Computed values

Task: estimate the PBE result for VReIrPt in Pmm2 (under biaxial strain of -4.5% in the (001) plane).
Answer: computed VBM–CBM gap 0.00 eV

Task: estimate the LAK result for Sc<sub>2</sub>PbZrO<sub>6</sub> in R32.
Answer: computed VBM–CBM gap 2.90 eV

Task: estimate the PBE result for VNiSi4 in R-3m.
Answer: computed VBM–CBM gap 0.00 eV

Task: estimate the HSE06@PBE result for Al<sub>2</sub>SeS in P-6m2.
Answer: computed VBM–CBM gap 1.93 eV

Task: estimate the vdW-DF-cx result for W<sub>2</sub>Mo<sub>2</sub>SeTe<sub>7</sub> in P3m1.
Answer: computed VBM–CBM gap 0.53 eV

Task: estimate the GLLB-SC result for Ga<sub>2</sub>AlN<sub>3</sub> in P3m1.
Answer: computed VBM–CBM gap 3.59 eV
As measured, Ga2AlN3 (alloy, P63mc) has a band gap of 4.09 eV (film, photoluminescence peak).

Q: What does WC give for beta-quartz silica (-0.75% axial strain in the [1-100] direction)?
A: The computed VBM–CBM gap is 6.23 eV.
As measured, unstrained SiO2 (quartz, P3121) has a band gap of 9.0 eV (approximate).

Task: estimate the SCAN result for K2AgMnF6 in Fm-3m, #225.
Answer: computed VBM–CBM gap 0.00 eV

Task: estimate the HSE06@PBE result for MgZnSSe in P3m1 (ε<sub>biax</sub> = +3% in the (0001) plane, all other strains zero).
Answer: computed VBM–CBM gap 2.42 eV

Task: estimate the revPBE result for cubic perovskite PbSnO3 in Pm-3m.
Answer: computed VBM–CBM gap 1.05 eV
Measurements on PbSnO3 (Fd-3m) find a band gap of 2.8 eV (powder, UV-vis diffuse reflectance).

Q: What does PBEsol give for AgGaSn in I4mm (under biaxial strain of +2% in the (001) plane)?
A: The computed VBM–CBM gap is 0.00 eV.

Q: What does HSE06@PBE give for B<sub>2</sub>NP in Pmm2?
A: The computed VBM–CBM gap is 2.01 eV.

Task: estimate the HSE06 result for AgAuSc<sub>2</sub>O<sub>4</sub> in P-6m2 (with the lattice vectors of AgAuIn<sub>2</sub>O<sub>4</sub>).
Answer: computed VBM–CBM gap 2.52 eV

Task: estimate the revPBE result for β-iron monoboride in Pnma (AFM, alternating (010) planes).
Answer: computed VBM–CBM gap 0.00 eV
When FeB (Pnma) is measured, the band gap is 0 eV (a metal, no gap).

Q: What does PBE give for MnCdZn<sub>2</sub>O<sub>4</sub> in P3m1?
A: The computed VBM–CBM gap is 0.00 eV.

Task: estimate the PBE result for scandium tantalate in P-4m2 (with the lattice vectors of YTaO<sub>4</sub>).
Answer: computed VBM–CBM gap 2.60 eV